First-principles data

[GGA-PBEsol] Al₂Mn₆Pt (P6̄2m, #189) (remark: doubtful): electronic density of states near the Fermi level (within about 0.2 eV) = 1.178 states/eV per atom
[GGA-PBE] ordered AgTa₀.₅Nb₀.₅O₃ (R3, #146): density ρ = 7.767 g/cm^3, mean nearest-neighbour distance = 2.032 Å, lattice constant a = 5.569 Å, unit-cell parameter c = 13.98 Å, average nearest-neighbor distance at the 6-coordinate Ag site = 2.609 Å
[PET-OMat-S (machine-learned potential)] FeSi (iron monosilicide) (P6/mmm, #191): total energy with respect to the P213 structure = 204.7 meV atom⁻¹
[DFT-LDA] CHfMoN (P3m1, #156): electronic density of states near the Fermi level (within about 0.2 eV) = 0.353 states/eV per atom, Fermi-surface average of v_F = 3.608 10⁵ m/s
[GGA-PBE] AlZn (Fd3̄m, #227): theoretical energy band gap = 0.0 eV
[r²SCAN] YScInN3 (P3m1), +3.6% shear strain between [11-20] and [0001] (remark: without LO-TO splitting): highest-frequency Γ mode without LO–TO splitting = 608 cm-1
[PET-OMat-S (machine-learned potential)] wurtzite cadmium monoxide, (112̄0) plane strained biaxially by +1%: average volume per atom = 17 Å³ per atom [experimental value: unstrained CdO (Fm-3m): volume 12.95 Å³/atom (diffraction)]
[GGA-PBE] AuIn (P4/mmm, #123), +3% [001] uniaxial strain, lateral dimensions fixed: electronic density of states near the Fermi level (within about 0.2 eV) = 0.337 states/eV per atom, ΔE vs. the undeformed cell = 6.550 meV atom⁻¹, σ (uniaxial, tension positive) = 3.029 GPa